{"formula": "Hf3Si2", "sg": "P4/mbm", "xc": "HSE12s+SOC", "density of states within about 0.2 eV of the Fermi energy [states/eV per atom]": 0.512}
{"formula": "AlSi2", "sg": "P4/mmm", "case": "lattice parameters set to Ga2Al values", "xc": "WC", "density of states within about 0.2 eV of the Fermi energy [states/eV per atom]": 0.508}
{"formula": "FeNi2RuY4", "sg": "I4/mmm", "case": "(110) biaxial strain, ε = -2.25%", "xc": "MS-B86bl", "density of states within about 0.2 eV of the Fermi energy [states/eV per atom]": 0.391}
{"formula": "3R-niobium diselenide", "xc": "r²SCAN+rVV10", "density of states within about 0.2 eV of the Fermi energy [states/eV per atom]": 0.921, "average band velocity magnitude at EF [10⁵ m/s]": 2.332}
{"formula": "NiSn2YZn", "sg": "I-4m2", "xc": "HSE06 hybrid DFT", "density of states within about 0.2 eV of the Fermi energy [states/eV per atom]": 0.184}
{"formula": "AlCZr2", "sg": "R-3m", "case": "lattice parameters set to Zr2GaC values", "xc": "HSE06 hybrid DFT", "density of states within about 0.2 eV of the Fermi energy [states/eV per atom]": 0.276, "average band velocity magnitude at EF [10⁵ m/s]": 6.060}
{"formula": "L12 HfPt3", "xc": "LAK", "density of states within about 0.2 eV of the Fermi energy [states/eV per atom]": 0.054}
{"formula": "AsTe2Y3", "sg": "P-3m1", "case": "+1.5% equibiaxial strain in (0001), other strain components zero", "xc": "GGA-PBEsol", "density of states within about 0.2 eV of the Fermi energy [states/eV per atom]": 0.465, "elastic strain energy [meV/atom]": 5.818, "mean in-plane stress (negative in compression) [GPa]": 2.225}
{"formula": "WC-type SeZr", "xc": "HSE06 hybrid DFT", "density of states within about 0.2 eV of the Fermi energy [states/eV per atom]": 0.070}
{"formula": "Cu3Au-type GeMn3", "case": "+1.2% uniaxial deformation along [001]", "xc": "r2SCAN meta-GGA", "density of states within about 0.2 eV of the Fermi energy [states/eV per atom]": 0.621, "average band velocity magnitude at EF [10⁵ m/s]": 2.916, "spin polarisation in the vicinity of the Fermi level [%]": -41.12, "maximum local spin moment [μ_B]": 3.256, "elastic strain energy [meV/atom]": 0.857, "longitudinal stress in uniaxial tension (+) or compression (−) [GPa]": 1.744, "measured": "unstrained GeMn3 (Pm-3m): ordered moment = 0.87 μB (powder, for Mn, saturation magnetisation per Mn)"}
{"formula": "Ta2TiW3", "sg": "Amm2", "xc": "WC", "density of states within about 0.2 eV of the Fermi energy [states/eV per atom]": 0.956}
{"formula": "AgIrSc2", "sg": "Fm-3m", "xc": "r2SCAN meta-GGA", "density of states within about 0.2 eV of the Fermi energy [states/eV per atom]": 0.552, "average band velocity magnitude at EF [10⁵ m/s]": 5.068, "direction-averaged Drude plasma frequency [eV]": 4.580, "orientation-averaged ρλ product [10⁻¹⁶ Ω m²]": 12.96}